Crystal, Symmetry, System, Functional, Lowest direct r2SCAN+G0W0 bandgap [eV], Smallest vertical gap minus band gap by single-shot GW on r2SCAN orbitals [eV], expt.
orthorhombic SnS, Pnma, -, G0W0 from r2SCAN, 1.49, 0.20, "smallest direct gap 1.3 eV (orthorhombic, approximate)"
Na3Sc(BO3)2, P21/c, -, G0W0 from r2SCAN, 6.88, 0.00, -
Na3Ti2Si2O8(PO4), Cc, -, G0W0 from r2SCAN, 5.77, 0.03, -
InS (indium sulfide), R3m, start: r²SCAN, G0W0 from r2SCAN, 1.83, 0.00, "InS (orthorhombic, Pnnm): smallest direct gap 2.58 eV (single crystal, 10 K, optical absorption)"
CsV3O6(SeO3)(TeO3), P63, start: r²SCAN, G0W0 from r2SCAN, 4.38, 0.00, -